Calculations on the cesium scandium selenide CsScSe2 in R3m with N12 yield an electron effective mass of 0.66 m_e.
With r2SCAN, we obtain for the indium vanadium oxide InVO2 in R-3m a lattice constant a of 2.990 Å, a lattice constant c of 20.10 Å, a density of 6.331 g/cm³, a mean distance to the nearest neighbour of 2.089 Å, a shortest distance from O to its first shell of neighbours of 2.014 Å and a longest distance from O to its first shell of neighbours of 2.014 Å.
Calculations on Co2Pt2IrAl intermetallic in P4mm with optB86b-vdW (remark: doubtful: it includes the strain energy of another functional's geometry) yield a formation energy of -0.2 eV/atom.
With r2SCAN, we obtain for monoclinic NiP2 in C2/c a calculated smallest direct gap of 0.562 eV. Measurements on it find an optical gap of 0.73 eV (298 K).
Calculations on the magnesium cadmium sulfide Mg2Cd3S5 in R-3m (+1% biaxial strain in the (10-10) plane) with SCAN0 yield a calculated smallest direct gap of 3.361 eV.
Calculations on the calcium nickel phosphide Ca2NiP in Amm2 with r2SCAN yield a formation energy of -0.8 eV/atom.
With HSE06, we obtain for Al2SiS in I-42d (+1% uniaxial strain along [100]) a calculated smallest direct gap of 2.144 eV.
With SevenNet-0 (machine-learned potential), we obtain for SnHgNa2Se2S2 in C2 a bulk modulus of 27 GPa.
With r²SCAN+D3(BJ)-ATM, we obtain for Ga3InBAs5 in Cm a volume of 21 Å³/atom.
Calculations on Ca3BAsO3 in P63/mmc with r²SCAN+D4 (remark: doubtful) yield an electron effective mass of 0.29 m_e.
Calculations on the cadmium mercury sulfide Cd5Hg3S8 in P3m1 (-2% biaxial strain in the (0001) plane) with PET-MAD-S 1.6+D3(BJ) (machine-learned potential) yield an energy relative to the unstrained cell of 5.509 meV/atom and a mean in-plane stress, positive in tension of -1.725 GPa.
With r2SCAN, we obtain for Li2Mg2AsP in P-4m2 (1 + 1 superlattice) a formation energy of -0.9 eV/atom.
Calculations on CdZn3STe3 in R3m with PBEsol yield an elastic Debye temperature of 221.7 K.
Calculations on TaCo2Ga in I4/mmm with r2SCAN yield a magnetic moment of 0.5 μB/atom.
With PBEsol, we obtain for the yttrium lanthanum silicide YLaSi2 in Pmc21 an elastic Debye temperature of 375.7 K.
With PBEsol on HSE06 bands + spin-orbit coupling, we obtain for Ge3Si in R3m (+1% biaxial strain in the (0001) plane) (remark: doubtful) an electron mobility at 300 K (mean over directions) of 11070 cm²/(V s), an electron mobility at 300 K (in the strained plane, on average) of 15550 cm²/(V s), an electron mobility at 300 K (normal to the strained plane) of 2094 cm²/(V s), a hole mobility at 300 K (mean over directions) of 2210 cm²/(V s), a hole mobility at 300 K (in the strained plane, on average) of 1023 cm²/(V s) and a hole mobility at 300 K (normal to the strained plane) of 4584 cm²/(V s). Measurements on Si0.25Ge0.75 (alloy, Fd-3m) find an electron mobility of 370 cm²/(V s) (2.9e+16 carriers per cm³).
With PBEsol, we obtain for TaNiCuAl intermetallic in F-43m a density of states within about 0.2 eV of the Fermi level of 0.473 states/eV per atom, a mean Fermi velocity of 4.457 10⁵ m/s, a shear modulus (Hill average) of 58.81 GPa, a Young's modulus (Hill average) of 160.2 GPa, an elastic constant C11 of 232.9 GPa and an elastic constant C12 of 174.3 GPa.
With PBEsol, we obtain for AlGa3P2Sb2 in R3m (remark: without LO-TO splitting) a highest zone-center phonon of 425 cm-1.
Calculations on WOBr2I2 in C2/m with r²SCAN+rVV10 yield a lowest optical phonon at the zone centre (negative if imaginary) of -35.67 cm⁻¹.
Calculations on TaBSe in R-3m with r²SCAN+D3(BJ) yield a density of states within about 0.2 eV of the Fermi level of 0.171 states/eV per atom.
Calculations on the scandium titanium sulfide ScTiS in P4/nmm with HSE06 yield a density of states within about 0.2 eV of the Fermi level of 0.263 states/eV per atom, a spin polarisation near the Fermi level of -33.75 % and a largest spin moment on one atom of 0.706 μB.
Calculations on the vanadium selenide VSe in P63/mmc (+2% uniaxial strain along [0001]) with r²SCAN-L (remark: not the ground state) yield a volume of 19 Å³/atom. In the lab, unstrained VSe (P63/mmc) shows a volume of 16.59 Å³/atom (diffraction).
With PBEsol, we obtain for LaYMo2N6 in Amm2 (-2.25% biaxial strain in the (010) plane, other dimensions held) (remark: doubtful) a mean electronic relative permittivity of 10.26 and a long-wavelength refractive index (mean over directions) of 3.203.
With r²SCAN+D3(BJ), we obtain for Bi2OSe2 in C2/m a volume of 25 Å³/atom.